Simulation summary

Crystal  Symmetry  Case  measured  Method  Result
Be2Cd2Se3S  Cm, #8  -  -  DD-r²SCANH  calculated smallest direct gap 2.944 eV
Sc2MgS4  R3m, #160  -  Sc2MgS4 (Fd-3m): band gap 3.0 eV (powder, 300 K, optical)  HSE06  calculated smallest direct gap 2.637 eV
Ga4AlPAs4  R3m, #160  -  -  LDA  calculated smallest direct gap 0.694 eV
NaCaAsO4  I-4, #82  -  -  r²SCAN+rVV10  calculated smallest direct gap 4.505 eV
Li2SnF6  P-31m, #162  -  -  HSE06  calculated smallest direct gap 7.839 eV
RbNaGe2H6  Pm, #6  -  -  LDA  calculated smallest direct gap 2.042 eV
Sb2SSeTe  P2_1/m, #11  ε_biax = +3% in the (010) plane  -  HSE06+D3(BJ)  calculated smallest direct gap 0.629 eV; energy relative to the unstrained cell 8.274 meV/atom; mean in-plane stress, positive in tension 1.366 GPa
Ba2LuPO6  Fm-3m, #225  -  -  SCAN  calculated smallest direct gap 5.054 eV
Ba2Ca2SiGeS8  Pm  -  -  r2SCAN  calculated smallest direct gap 3.110 eV
Sn4S7Se  R3m, #160  -  -  PBEsol  calculated smallest direct gap 0.850 eV
Na2CdI4  Cmmm  -  -  r2SCAN  calculated smallest direct gap 2.978 eV
Cs2TeI6  Fm-3m  -  -  r2SCAN  calculated smallest direct gap 1.892 eV